We ran PBE+D3(BJ) on Sb2SSeTe (R3m) (-0.75% biaxial strain in the (0001) plane) (remark: doubtful) and found that its average high-frequency dielectric constant is 31.71 and its directionally averaged long-wavelength refractive index is 5.631.
We ran PBEsol on CaMg2Sb2 (P-3m1, No. 164) (+0.75% biaxial strain in the (0001) plane) (remark: doubtful) and found that its average high-frequency dielectric constant is 10.78 and its directionally averaged long-wavelength refractive index is 3.283.
When CdTe (F-43m) is measured, the electronic permittivity is 7.1 and the refractive index is 2.74 (at 1550 nm). When zinc blende cadmium telluride (F-43m, No. 216) is calculated with PBEsol (remark: doubtful), the average high-frequency dielectric constant is 9.526 and the directionally averaged long-wavelength refractive index is 3.087.
When Al6P5N (P31m, No. 157) is calculated with PBE, the average high-frequency dielectric constant is 8.250, the directionally averaged long-wavelength refractive index is 2.872 and the lowest zone-centre optic mode frequency (negative when imaginary) is 113.3 cm-1.
We ran PBEsol on MgZnTe2 (P-4m2) (+3% biaxial strain in the (001) plane) (remark: doubtful) and found that its average high-frequency dielectric constant is 7.245 and its directionally averaged long-wavelength refractive index is 2.692.
Measurements on Ag2S (P21/c) find a refractive index of 3.55 (at 589 nm). We ran PBEsol on Ag2S (silver sulfide) (P2_1/m, No. 11) (remark: doubtful) and found that its average high-frequency dielectric constant is 10.39 and its directionally averaged long-wavelength refractive index is 3.224.
We ran PBEsol on ordered AlP0.25As0.5Sb0.25 (Cm, No. 8) (remark: doubtful) and found that its average high-frequency dielectric constant is 9.968 and its directionally averaged long-wavelength refractive index is 3.157.
When TeSe5 (P1, No. 1) (-1% uniaxial strain along [001]) is calculated with PBEsol (remark: doubtful), the average high-frequency dielectric constant is 31.41 and the directionally averaged long-wavelength refractive index is 5.604.
As measured, unstrained H4NF (solid, P63mc) has a refractive index of 1.315 (at 589 nm). We ran PBEsol on H4NF (P63mc) (-0.5% biaxial strain in the (0001) plane) and found that its average high-frequency dielectric constant is 1.832, its directionally averaged long-wavelength refractive index is 1.354 and its Δn (ne − no) is 0.002.
Measurements on Si3N4 (amorphous) find an electronic permittivity of 4.2. We ran r2SCAN on willemite-II silicon nitride and found that its average high-frequency dielectric constant is 4.379.
Experiment gives SiC (P63mc) an electronic permittivity of 6.84 (along c, long-wavelength limit of Cauchy fit to measured indices). We ran PBE+D3(BJ) on wurtzite silicon carbide and found that its average high-frequency dielectric constant is 7.075.
When SnSiO4 (C2221) is calculated with PBE, the average high-frequency dielectric constant is 2.716 and the directionally averaged long-wavelength refractive index is 1.648.
Measurements on LaAlO3 (R-3c) find an electronic permittivity of 4.51 (perovskite, single crystal, FTIR reflectivity with factorized TO-LO fit) and a refractive index of 2 (at 1240 nm, spectroscopic ellipsometry). We ran PBE on rhombohedral LaAlO3 (R-3c) and found that its average high-frequency dielectric constant is 4.699, its directionally averaged long-wavelength refractive index is 2.168 and its Δn (ne − no) is -0.018.
We ran PBEsol on AgTlI2 (I4/mcm, No. 140) (+1% biaxial strain in the (001) plane) (remark: doubtful) and found that its average high-frequency dielectric constant is 7.180 and its directionally averaged long-wavelength refractive index is 2.679.
When B4N3P (Imm2, No. 44) is calculated with PBE+D3(BJ) (remark: doubtful), the average high-frequency dielectric constant is 6.832 and the directionally averaged long-wavelength refractive index is 2.614.
We ran PBE on CdZnSe2 (P3m1) (on the lattice of CdZnS2) (remark: doubtful) and found that its average high-frequency dielectric constant is 7.210.
Measurements on unstrained MgF2 (rutile, P42/mnm) find an electronic permittivity of 1.9. We ran PBE+D3 on rutile magnesium fluoride (-1.6% biaxial strain in the (001) plane) and found that its average high-frequency dielectric constant is 2.012.
When W3S5Se (Cm) (+3% biaxial strain in the (001) plane, other dimensions held) is calculated with PBE+D3(BJ) (remark: doubtful), the average high-frequency dielectric constant is 12.26 and the directionally averaged long-wavelength refractive index is 3.502.
When ordered In0.5Ga0.25Al0.25P (Cm, No. 8) (-1% biaxial strain in the (001) plane) is calculated with PBEsol (remark: doubtful), the average high-frequency dielectric constant is 10.22 and the directionally averaged long-wavelength refractive index is 3.196.
When Hg2ZnTe3 (C2, No. 5) is calculated with PBE (remark: doubtful), the average high-frequency dielectric constant is 13.13 and the directionally averaged long-wavelength refractive index is 3.624.
When Cs2NaYCl6 (Fm-3m) is calculated with PBE, the average high-frequency dielectric constant is 2.693, the directionally averaged long-wavelength refractive index is 1.641 and the Δn (ne − no) is 0.000.
We ran PBEsol on K5AgS3 (P-62m, No. 189) (remark: doubtful) and found that its average high-frequency dielectric constant is 4.011 and its directionally averaged long-wavelength refractive index is 2.003.
When InAl5As6 (P3m1, No. 156) (+2.4% shear strain between [1-100] and [11-20]) is calculated with PBEsol (remark: doubtful), the average high-frequency dielectric constant is 10.36 and the directionally averaged long-wavelength refractive index is 3.218.
As measured, K2NaAlF6 (Fm-3m) has a refractive index of 1.376 (elpasolite, at 589 nm). We ran PBE on elpasolite (dipotassium sodium hexafluoroaluminate) and found that its average high-frequency dielectric constant is 1.997, its directionally averaged long-wavelength refractive index is 1.413 and its Δn (ne − no) is 0.000.